Task: estimate the DFT-r2SCAN result for Ba3RhC3N3 in P63/m, no. 176.
Answer: atomic volume 21.6 Å³ per atom

Q: What does DFT-HSE06 give for Ni2Ti3O8 in C2/m, no. 12 (remark: doubtful: it includes the strain energy of another functional's geometry)?
A: The E_form is -2.65 eV/atom.

Q: What does HSE06+D3 give for C11H13ClN2O in P-1 (+1.5% uniaxial strain along [100])?
A: The atomic volume is 9.7 Å³ per atom.
Experiment gives unstrained C11H13ClN2O (P-1) a volume of 9.93 Å³/atom (296 K, diffraction).

Task: estimate the DFT-PBEsol result for Mo5Ni4 in I4/mmm, no. 139 (+1% [110] uniaxial strain).
Answer: atomic volume 13.1 Å³ per atom

Task: estimate the DFT-PBEsol result for Cu2BiAlSe4 in I-42m, no. 121 (with the lattice vectors of Cu2TlAlSe4).
Answer: calculated smallest direct gap 0.694 eV

Q: What does DFT (LDA) give for MnTe2 in R-3m, no. 166?
A: The total magnetic moment per atom is 0.99 μB/atom.

Q: What does DFT-HSE06 give for Ti4VIn3 in I4/mmm, no. 139 (+2% [100] uniaxial strain)?
A: The density of states N(E) averaged over approximately EF ± 0.2 eV is 0.307 states/eV per atom, the E_strained − E_unstrained is 2.163 meV/atom and the tension-positive uniaxial stress is 2.032 GPa.

Q: What does PET-OMat-S (machine-learned potential) give for Hf2PdSb3 in P-4m2, no. 115?
A: The atomic volume is 22.3 Å³ per atom.

Task: estimate the DFT-HSE06 result for Mg4Sn2S3Te3 in P3m1.
Answer: calculated E_gap 0.38 eV

Task: estimate the rigid-ion Morse (force field) result for SrGd2NiO5 in Immm, no. 71.
Answer: atomic volume 14.1 Å³ per atom

Task: estimate the rev-vdW-DF2 result for HfMoSn2Se8 in C2/m, no. 12 ((010) biaxial strain, ε = -0.75%).
Answer: total magnetic moment per atom 0.04 μB/atom

Q: What does rVV10 give for C10F4N4S4 in P21/c, no. 14?
A: The softest optical mode frequency at q = 0 (negative if unstable) is 17.03 cm⁻¹.

Task: estimate the optPBE-vdW result for RbCdInCl6 in P312, no. 149.
Answer: bulk modulus 18 GPa

Q: What does PET-OMat-S (machine-learned potential) give for HfInS2 in R-3m, no. 166?
A: The atomic volume is 25.1 Å³ per atom.

Task: estimate the DFT-r2SCAN result for La6SiPb2 in Amm2, no. 38.
Answer: atomic volume 32.6 Å³ per atom

Task: estimate the DFT-HSE06 result for AuSnBi in Cm.
Answer: calculated E_gap 0.00 eV